{"formula": "Pt₇Zn₂", "sg": "P3̄1m, #162", "xc": "r²SCAN", "cell volume per atom [Å³/atom]": 14.9}
{"formula": "SrCaZn₂Sn₂", "sg": "C2/m, #12", "xc": "PET-OMat-S (machine-learned potential)", "cell volume per atom [Å³/atom]": 26.7}
{"formula": "ordered AlAs₀.₂₅Sb₀.₇₅", "sg": "P3m1, #156", "xc": "HSE06", "cell volume per atom [Å³/atom]": 27.7}
{"formula": "Pd₂Ga₂Cd", "sg": "P3̄m1, #164", "xc": "MACE-MPA-0 (machine-learned potential)", "cell volume per atom [Å³/atom]": 18.3}
{"formula": "PtFeO₂", "sg": "R3̄m, #166", "xc": "r²SCAN", "cell volume per atom [Å³/atom]": 11.5}
{"formula": "La₂Ni₃MnSi₄", "sg": "P4̄m2, #115", "xc": "r²SCAN", "cell volume per atom [Å³/atom]": 16.6}
{"formula": "K₃WS₄", "sg": "I4̄3m, #217", "xc": "PBEsol", "cell volume per atom [Å³/atom]": 27.6}
{"formula": "selenium(IV) oxide (SeO₂)", "sg": "Pmc2₁, #26", "xc": "rev-vdW-DF2", "remark": "doubtful: it relaxed to a cell whose proportions differ from the given one's by over 8%", "cell volume per atom [Å³/atom]": 14.2, "lab value": "SeO2 (P42/mbc): volume = 14.58 Å³/atom (139 K, diffraction)"}